Formula & Space group & Method & Computed band gap [eV] & observed \\
\hline
Bi2MoO6 & Pca21 & HSE & 3.21 & band gap 2.7 eV (approximate value) \\
wurtzite AsIn & - & G0W0 with spin-orbit coupling & 0.52 & AsIn (wurtzite, P63mc): band gap 0.44 eV (nanostructure, 300 K, polarized photocurrent spectroscopy) \\
Hf$_{3}$O$_{8}$Si & #121 & r²SCAN & 5.15 & - \\
Mg$_{3}$Nb$_{6}$O$_{11}$ & #164 & DD-r2SCANH with spin-orbit coupling & 1.44 & - \\
B$_{2}$O$_{6}$SnZn & #148 & r2SCANh & 4.98 & - \\
HfMgPt$_{2}$ & #225 & r²SCAN & 0.00 & - \\
SeTe$_{4}$Zn$_{5}$ & #44 & DD-RSH-CAM with spin-orbit coupling & 2.31 & - \\
CaNi3Cu2 & P6/mmm & revTPSS & 0.00 & - \\